When Sn3Si2 in R3m is calculated with MACE-MPA-0 (machine-learned potential), the formation energy from the elements is 0.14 eV atom⁻¹. We ran GFN1-xTB (tight binding) on zinc blende indium(III) phosphide (+1.6% uniaxial strain along [001]) and found that its E(ε) − E(0) is 1.018 meV/atom and its uniaxial normal stress (compression negative) is 0.790 GPa. When defect chalcopyrite cadmium gallium telluride (+3.6% biaxial strain in the (001) plane) is calculated with r2SCAN+D3(BJ), the mean atomic volume is 32.9 A^3/atom. Measurements on unstrained CdGa2Te4 (I-4) find a volume of 31.32 Å³/atom (diffraction). We ran DFT (PBEsol) on ordered In0.75Ga0.25Te in I422, No. 97 (-0.8% uniaxial strain along [001]) and found that its mean atomic volume is 29.3 A^3/atom.